Simulation summary

| crystal | space group | method | mean atomic volume [Å3/atom] | experiment |
|---|---|---|---|---|
| tungsten(IV) oxide (WO2) | Fddd, orthorhombic | DFT-LDA | 10.5 | WO2 (P21/c): volume = 11.09 Å³/atom (diffraction) |
| Mg2SnSiN4 | I-4, tetragonal | PET-OMAD-S (machine-learned potential) | 12.2 | - |
| Li2O | Fm-3m | DFT (PBEsol) | 8.0 | volume = 8.19 Å³/atom (diffraction) |
| Fe2CoCu | Pmmm, orthorhombic | EAM (force field) | 11.7 | - |
| NbMo2ReS8 | Pm, monoclinic | PBE+D3(BJ) | 17.4 | - |
| Y2TaNbO8 | C222, orthorhombic | MACE-MPA-0+D3(BJ) (machine-learned potential) | 15.0 | - |
| GaAlNAs | P3m1, trigonal | DFT (PBEsol) | 16.5 | - |
| YInN2 | R-3m, rhombohedral | PET-OMAD-S (machine-learned potential) | 13.4 | - |
| W | Pm-3n | spline MEAM (force field) | 15.9 | volume = 16.42 Å³/atom (diffraction) |
| Sr2CdHg | Fm-3m, cubic | MACE-MPA-0 (machine-learned potential) | 33.3 | - |
| MgMn6Sn5Ge | P6mm, hexagonal | r2SCAN meta-GGA | 18.7 | - |
| Co2PdNi2 | I4mm, tetragonal | EAM (force field) | 11.9 | - |